## thortveitite-type In2Ge2O7 (C2/m), +3.6% shear strain between [100] and [010]
r2SCAN results
calculated VBM–CBM gap: 2.74 eV
experiment: unstrained In2Ge2O7 (C2/m): band gap = 4.43 eV

## VLuO4 (#63)
HISS+SOC results
calculated VBM–CBM gap: 5.59 eV
experiment: VLuO4 (I41/amd): optical gap = 3.76 eV (at an unstated temperature, by optical absorption, on a single crystal)

## Al2BP2As (#156), biaxially strained by +1% in the (0001) plane, cell otherwise fixed
LDA results
strain energy: 2.447 meV per atom
average in-plane stress (tensile positive): 2.173 GPa

## SnAg2Ba (#166)
HSE06 results
density of states N(E) averaged over approximately E_F ± 0.2 eV: 0.231 states/eV per atom
mean Fermi velocity ⟨v_F⟩: 8.484 10⁵ m/s

## B6Sb5P (P31m)
r2SCAN results
V/N: 16.8 Å3/atom

## SnPtO4 (I41md)
LDA results
V/N: 11.0 Å3/atom

## LuBS3 (C2/m)
LDA results
calculated VBM–CBM gap: 1.01 eV

## Pb2CdS3 (Immm), +4.5% biaxial strain in the (001) plane
PBEsol results
strain energy: 31.68 meV per atom
average in-plane stress (tensile positive): 4.529 GPa

## Al4InP3As2 (#160), under 1.5 GPa
GFN1-xTB (tight binding) results
lowest optical phonon frequency at Γ (imaginary shown as negative): 19.29 1/cm

## In2AgNiPd (#156), under 8 GPa
LDA results
calculated VBM–CBM gap: 0.00 eV

## anti-ThCr2Si2-type BiGd2O2, +2% biaxial strain parallel to (001)
HSE06 results
calculated VBM–CBM gap: 0.00 eV

## HfTiS2Se2 (#164), under 6 GPa
HSE06+D3(BJ) results
V/N: 18.8 Å3/atom